Compound & Symmetry & Method & Density of states within about 0.4 eV of the Fermi level [states/eV per atom] & Spin polarisation near the Fermi level [%] & Largest spin moment on one atom [μB] & observed \\
\hline
D019 Fe$_3$Ge & P6$_3$/mmc & GGA-PBEsol & 0.862 & -22.09 & 2.109 & ordered moment 2 μB (hexagonal kagome, Mn3Sn type, for Fe) \\